DFT results

1. TiFeO3 (R3c), +0.75% biaxial strain in the (0001) plane: PBEsol average volume per atom 10 Å3/atom [measured: unstrained TiFeO3 (R-3): volume 10.53 Å³/atom (diffraction)]
2. GaAlP2 (#156): PET-MAD-S 1.6 (machine-learned potential) average volume per atom 20 Å3/atom
3. cubic GeTe (#225): rSCAN average volume per atom 27 Å3/atom [measured: volume 27.27 Å³/atom (diffraction)]
4. ZrTi3N4 (#221), +2% strain applied along the [001] axis: PBEsol average volume per atom 10 Å3/atom
5. Pd2Ni2AuIn5 (#6), +1% (001) biaxial strain: PET-MAD-S 1.6 (machine-learned potential) average volume per atom 19 Å3/atom
6. Hf2ZrSe6 (#164): PBE+D3(BJ) average volume per atom 24 Å3/atom
7. Sb2S2Te (#139): PET-MAD-S 1.6 (machine-learned potential) average volume per atom 26 Å3/atom
8. Nb2AsP3 (#8), -0.75% strain applied along the [001] axis: PBEsol average volume per atom 16 Å3/atom
9. Ba2ZrTiO6 (#123), +1% strain applied along the [110] axis: PET-MAD-S 1.6 (machine-learned potential) average volume per atom 14 Å3/atom
10. MgZnO2 (#8), +1.5% strain applied along the [100] axis: rigid-ion Morse (force field) average volume per atom 12 Å3/atom
11. In3GaP3Sb (#6), +1% strain applied along the [010] axis: rSCAN average volume per atom 27 Å3/atom
12. Ge2Si3 (R-3m): Tersoff (force field) average volume per atom 21 Å3/atom
13. Pt3Al (Pm-3m), +1.6% biaxial strain in the (001) plane: PBEsol average volume per atom 15 Å3/atom
14. W3Mo5 (#35), +2.4% strain applied along the [100] axis: PET-OMat-S (machine-learned potential) average volume per atom 16 Å3/atom
15. Ag (#166), at a pressure of 8 GPa: optB88-vdW average volume per atom 17 Å3/atom [measured: Ag (Fm-3m) at ambient pressure: volume 16.87 Å³/atom (diffraction)]
16. ZrSi3C2Ge2 (P3m1): PET-MAD-S 1.6 (machine-learned potential) average volume per atom 15 Å3/atom
17. GeAs2STe3 (#44), at a pressure of 2 GPa: PET-OMat-S (machine-learned potential) average volume per atom 26 Å3/atom
18. TiTaSi2 (#47): PET-MAD-S 1.6 (machine-learned potential) average volume per atom 15 Å3/atom
19. In3AlN4 (#7): PET-OMat-S (machine-learned potential) average volume per atom 15 Å3/atom
20. MoWP2I2 (#187), at a pressure of 1 GPa: PBE+D3(BJ) average volume per atom 20 Å3/atom
21. GeTiO4 (#115): PBEsol average volume per atom 10 Å3/atom
22. TaSiC2 (#156): PBE average volume per atom 12 Å3/atom
23. SnSiGe2 (#156), P3m1 site ordering, fraction of unlike pairs = 100%: PBEsol average volume per atom 25 Å3/atom
24. Hf4Mo2BN (#164), at a pressure of 4 GPa: PBE average volume per atom 16 Å3/atom